perovskite potassium tantalate (+1% biaxial strain in the (001) plane) was studied in PW91, where its calculated band gap equals 2.06 eV. Measurements on KTaO3 (Pm-3m) find a band gap of 3.6 eV (n-type).

B3 aluminum arsenide (-1.6% biaxial strain in the (110) plane) was studied in HSE06@PBE, where its calculated band gap equals 1.87 eV. In experiments on unstrained AlAs (F-43m), the band gap is 2.16 eV.

K2NiF4-type Ba2ZrO4 was studied in WC, where its calculated band gap equals 3.04 eV.

Within HSE06@PBE, chalcopyrite silver gallium telluride is found to have a calculated band gap of 1.11 eV. Experiment gives it a band gap of 1.32 eV (chalcopyrite, 300 K).

zincite (zinc oxide) (-1% biaxial strain in the (0001) plane) was studied in DFT (PBEsol), where its calculated band gap equals 0.71 eV. In experiments on unstrained ZnO (adamantine, P63mc), the band gap is 3.3 eV (300 K).

3R-WS2 (R3m) was studied in HSE06@PBE, where its calculated band gap equals 1.47 eV. As measured, it has an optical gap of 2.07 eV (3R).

Within DFT (PBEsol), L12 TiPd3 (Pm-3m) (+0.8% uniaxial strain along [001]) is found to have a calculated band gap of 0.00 eV.

half-Heusler hafnium nickel tin (F-43m, no. 216) (+3.6% biaxial strain in the (001) plane) was studied in vdW-DF-cx (remark: doubtful: the gap is so narrow that the bands may be crossed or inverted), where its calculated band gap equals 0.14 eV. When HfNiSn (half-Heusler, F-43m) is measured, the band gap is 0.22 eV (approximate, undoped).